DFT results

Pb2HfNbO6 (space group P4/mmm) (+1.5% biaxial strain in the (100) plane) was studied in DFT-PBE (remark: doubtful), where its N(E) within ~0.2 eV of EF equals 0.365 states/eV per atom. ZrMoC2 (space group R-3m) was studied in optB88-vdW, where its N(E) within ~0.2 eV of EF equals 0.331 states/eV per atom and its average band velocity magnitude at EF equals 4.862 10⁵ m/s. tetragonal niobium phosphide (NbP) (space group I4₁md, no. 109) was studied in DFT-PBEsol (remark: without LO-TO splitting), where its highest Γ-point phonon frequency equals 390 cm-1. As measured, it has a highest zone-centre phonon of 389.2 cm⁻¹ (non-centrosymmetric body-centred tetragonal (NbAs type), single crystal, 300 K, polarized micro-Raman). Within DFT (LDA), Zn3InAlO6 (space group R3m) is found to have a computed electronic band gap of 1.27 eV. monoclinic magnesium metasilicate (MgSiO₃) (space group C2/m, no. 12) was studied in DFT-PBE, where its transverse elastic wave velocity in the polycrystal equals 4.905 km/s and its ΘD (elastic) equals 741.3 K. In experiments on MgSiO3 (Pnma), the transverse speed of sound is 6.56 km/s (isotropic average of Brillouin elastic constants). In experiments on MgSiO3 (enstatite, Pbca), the Debye temperature is 719 K. Within PET-OMat-S (machine-learned potential), tetragonal WV₂HfN₂ (space group P4mm, no. 99) is found to have a B0 of 249 GPa. hcp copper ((0001) in-plane biaxial strain of -2%) was studied in GFN1-xTB (tight binding), where its lowest optical phonon frequency at Γ (imaginary shown as negative) equals 59.18 cm-1. rhombohedral BiSb₃Te₆ (space group R3m, no. 160) ((0001) in-plane biaxial strain of -1.5%) was studied in DFT (LDA), where its total energy per atom referenced to zero strain equals 3.379 meV per atom and its ⟨σ∥⟩ (tension positive) equals -1.152 GPa. Sr2RuSnO6 (space group I4/m) was studied in vdW-DF-C09, where its magnetic moment equals 0.20 μB/atom. Within DFT-PBEsol, orthorhombic NbPF (space group Cmmm, no. 65) (-2.4% [010] uniaxial strain) is found to have a cell parameter a of 7.682 Å, a cell length b of 8.992 Å, a c-axis lattice parameter of 2.731 Å, a ρ of 5.031 g/cm³, an average nearest-neighbor distance of 2.256 Å and a d_min(Nb–first shell) of 2.162 Å. rhombohedral ThB₂C (space group R-3m, no. 166) was studied in r²SCAN+SOC, where its ΔHf equals -0.62 eV atom⁻¹. Within DFT-PBEsol, BaSn2 (space group P-3m1) is found to have a Hill-averaged shear modulus GH of 19.20 GPa, a polycrystalline Young's modulus (Hill) of 49.04 GPa, a c11 of 71.67 GPa, a c12 of 25.97 GPa, a c13 of 25.31 GPa and a c33 of 43.12 GPa. Within DFT-PBE, Pb2TiTaO6 (space group P4/mmm) (at 12 GPa) is found to have a cell volume per atom of 12.4 Å³/atom. Within DFT-PBEsol, orthorhombic Sb₂WO₆ (space group Aea2, no. 41) (remark: doubtful) is found to have an average electron effective mass of 1.35 m_e. Within DFT-PBE, CoAu2Cu (space group C2/m) (at 12 GPa) is found to have a N(E) within ~0.2 eV of EF of 0.917 states/eV per atom, a spin polarisation of the electronic states near the Fermi level of -69.73 % and a highest spin magnetic moment among all atomic sites of 1.627 Bohr magnetons. monoclinic In₂AgNaS₄ (space group C2/m, no. 12) was studied in PET-MAD-S 1.6+D3(BJ) (machine-learned potential), where its ΔHf equals -0.87 eV atom⁻¹.